Simulation summary

With optB86b-vdW, we obtain for As3Te2 (R-3m, no. 166) a magnetic moment of 0.00 μB per atom.
Measurements on InTeI (P21/c) find a volume of 38.96 Å³/atom (diffraction). Calculations on InTeI (Pmmn) with optB86b-vdW yield a volume of 39.3 Å³ per atom.
Calculations on LiIn2MoF6 (Fm-3m, no. 225) (wavelength: 193) with HSE06 yield a refractive index at 193 nm on HSE06's bands of 1.69 and a birefringence at 193 nm on HSE06's bands of 0.000.
Calculations on alpha-BeSO4 (temperature: 300) with r2SCAN+rVV10 yield a lattice thermal conductivity along c at 300 K by the Boltzmann equation in r2SCAN of 17.62 W/(m K).
Calculations on BaCaSn2Te2O12 (P-3, no. 147) with r²SCAN yield a volume of 14.6 Å³ per atom.
Calculations on TaNb2N4 (I4/mmm, no. 139) with GGA-PBEsol yield a shear modulus of 188 GPa and a Young's modulus of 468 GPa.
With r²SCAN, we obtain for Li3YAs2 (P-3m1, no. 164) a density of 4.12 g/cm³, an energy above competing phases of -6 meV/atom and a cohesive energy of 3.59 eV/atom.
Measurements on PdS2 (Pbca) find a formation enthalpy of -81.2 kJ/mol (298 K). Calculations on PdS2 (Pnnm, no. 58) with r²SCAN yield a formation energy of -0.28 eV per atom.
Calculations on BeAl2Te4 (Amm2) with HSE06 yield a theoretical least direct gap of 1.48 eV.
Calculations on BiAs (Pnma, no. 62) with HSE06+D3 yield a theoretical band gap of 0.00 eV.
Calculations on AlCl3 (Fddd, no. 70) (temperature: 300) with r²SCAN yield a lattice thermal conductivity in its best direction at 300 K by the Boltzmann equation in r2SCAN of 5.22 W/(m K), a mean lattice thermal conductivity with one isotope of each element at 300 K by the Boltzmann equation in r2SCAN of 4.41 W/(m K), a share of the heat-carrying phonons' scattering that is by four-phonon collisions at 300 K by the Boltzmann equation in r2SCAN of 6.4 %, a free path beyond which half of the heat is carried at 300 K by the Boltzmann equation in r2SCAN of 29.6 nm, a lattice thermal conductivity along a at 300 K by the Boltzmann equation in r2SCAN of 2.87 W/(m K) and a lattice thermal conductivity along b at 300 K by the Boltzmann equation in r2SCAN of 5.22 W/(m K).
Calculations on Ba3VO5 (I4/mcm, no. 140) with r2SCAN+U yield a formation energy of -2.94 eV per atom.
With r²SCAN, we obtain for Tc3N (P6_3/mmc, no. 194) a density of 10.72 g/cm³, an energy above competing phases of 52 meV/atom, a cohesive energy of 6.04 eV/atom and a states at Fermi level of 0.67 per eV per atom.
With r²SCAN, we obtain for LiZnInP2 (P-4m2, no. 115) (temperature: 300) a lattice thermal conductivity along c at 300 K by the Boltzmann equation in r2SCAN of 14.12 W/(m K).
Calculations on Tl2MgS4 (Fd-3m) with r2SCAN+rVV10 yield a density of 5.62 g/cm³, an energy above competing phases of 114 meV/atom and a cohesive energy of 3.25 eV/atom.
With r²SCAN, we obtain for marcasite LiO2 a formation energy of -0.99 eV per atom.
Calculations on ScTiPd6 (Fm-3m, no. 225) with r²SCAN yield a magnetic moment of 0.00 μB per atom.
With GGA-PBEsol, we obtain for the (001) facet of alpha-TiO a surface energy of 1.65 J/m².
In experiments on CuAs2 (P21/c), the density is 5.97 g/cm³ (paxite, calculated from X-ray cell). With HSE06, we obtain for CuAs2 (P21/c) a theoretical least direct gap of 1.26 eV, a density of 6.01 g/cm³ and an energy above competing phases of -19 meV/atom.
Calculations on La3Pd7Au2 (P4/mmm) (spin-orbit: if heavy) with the bands' velocities (r2SCAN, with PBEsol's spin-orbit correction) yield a plasma energy in r2SCAN of 3.78 eV.
Calculations on SnGeSeS (P2_1/m, no. 11) with phonons at Γ and the response to a field (r2SCAN+rVV10) yield a static permittivity, as AMSET was given it of 23.3 and a polar phonon's effective energy of 27 meV.
Calculations on Ti2InC MAX phase with r²SCAN yield a formation energy of -0.80 eV per atom.
Calculations on Cs2GeICl3 (Pnma, no. 62) with r2SCAN+rVV10 yield a formation energy of -1.65 eV per atom.
With r2SCAN+rVV10, we obtain for CuGaOS (P2_1/c, no. 14) a density of 4.58 g/cm³, an energy above competing phases of 114 meV/atom and a cohesive energy of 4.35 eV/atom.